| Compound | Space group | System | Theory | Remark | Result | experiment |
|---|---|---|---|---|---|---|
| CoAgAl | I4mm, tetragonal | under uniaxial strain of +0.8% in the [001] direction | rev-vdW-DF2 | doubtful | density of states within about 0.2 eV of the Fermi energy 0.474 states/eV per atom | - |
| Sr2HfTiO6 | Pmm2, orthorhombic | - | MACE-MPA-0 (machine-learned potential) | - | volume 13.4 Å³/atom | - |
| YVS6 | - | sheet, biaxial strain ε∥ = +4.8% | LDA | - | magnetic moment per atom 0.07 μB/atom | - |
| Ga3PSb2 | Imm2, orthorhombic | -3.6% (010) biaxial strain, out-of-plane dimension fixed | PBEsol | without LO-TO splitting | highest phonon wavenumber at q = 0 (without LO–TO splitting) 377 cm-1 | - |
| TaNi3GeSi3 | Pm, monoclinic | -0.75% (001) biaxial strain | PBEsol | - | largest Ge–ligand distance in the first coordination shell 2.879 angstrom; out-of-plane strain ε⊥ for the (001) orientation 0.793 % | - |
| GeSiO4 | Cmmm, orthorhombic | - | r2SCAN | - | electron effective mass 0.36 m₀ | - |
| TaNbN2 | Imm2 | - | PBE | - | a-axis lattice constant 2.956 angstrom; unit-cell edge length b 5.782 angstrom; c-axis length 5.119 angstrom; calculated density 11.46 g cm⁻³; mean nearest-neighbour distance 2.235 angstrom | - |
| Mn3CuV4O12 | R-3, rhombohedral | - | PBE+U | - | highest spin magnetic moment among all atomic sites 4.110 Bohr magnetons | - |
| MnFeAlAs | P21, monoclinic | - | LDA | - | magnetic moment per atom 0.72 μB/atom | - |
| cubic BaZrO3 | Pm-3m, cubic | relaxed from Pm-3m | PBEsol | - | calculated bandgap 3.11 eV | band gap = 4.8 eV (cubic perovskite, powder, UV-visible spectroscopy) |
| TaPtSe4 | P2/m, monoclinic | under 3 GPa | PBE+D3(BJ) | - | largest Ta–ligand distance in the first coordination shell 2.593 angstrom; relative volume variation -5.941 % | - |
| Ca2MnZnO6 | P4/mmm, tetragonal | - | PET-OMat-S (machine-learned potential) | - | volume 11.5 Å³/atom | - |